Pb2PdLa in Cmcm; HSE06; E_form: -0.7 eV atom⁻¹
Nb2CrHfC4 in C2/m, ferromagnetically ordered; PBEsol; E_form: -0.5 eV atom⁻¹
Sb2S2Se in R-3m; rev-vdW-DF2; E_form: -0.3 eV atom⁻¹
TaK2SBr5 in I4mm; PET-OMAD-S (machine-learned potential); E_form: -1.4 eV atom⁻¹
Ag6AuCu3 in C2; SevenNet-l3i5 (machine-learned potential); E_form: 0.1 eV atom⁻¹
TiTaS2Se2 in C2/m; PET-OMAD-S (machine-learned potential) (remark: doubtful: it includes the strain energy of another functional's geometry); E_form: -1.1 eV atom⁻¹
ZnNiC6N6 in Fm-3m; PBEsol; E_form: 0.5 eV atom⁻¹
SbS in P-3m1; MACE-MPA-0 (machine-learned potential) (remark: doubtful: it includes the strain energy of another functional's geometry); E_form: -0.2 eV atom⁻¹
MnMg6As2 in P3; PBEsol; E_form: -0.1 eV atom⁻¹
ZrHf2N2 in R3m; LAK (remark: doubtful: it includes the strain energy of another functional's geometry); E_form: -1.6 eV atom⁻¹
AlCuNi2 in P2/m; LDA (remark: doubtful: it includes the strain energy of another functional's geometry); E_form: -0.3 eV atom⁻¹; vs experiment: AlCuNi2 (alloy, Pm-3m): formation enthalpy -155.6 kJ/mol, or -0.4032 eV/atom (high-temperature direct reaction calorimetry)
Ni7Mo in P-6m2; optB86b-vdW; E_form: 0.0 eV atom⁻¹
MnHgCl6 in C2/m; LDA (remark: doubtful: it includes the strain energy of another functional's geometry); E_form: -1.0 eV atom⁻¹
1T-SnSe2 in P-3m1; PET-OMAD-S (machine-learned potential); E_form: -0.3 eV atom⁻¹; vs experiment: formation enthalpy -124.7 kJ/mol (298 K)
SnBi2TeSe4 in P1; LDA (remark: doubtful: it includes the strain energy of another functional's geometry); E_form: -0.1 eV atom⁻¹
Mg2Fr4Se3S in Cm; r²SCAN; E_form: -1.4 eV atom⁻¹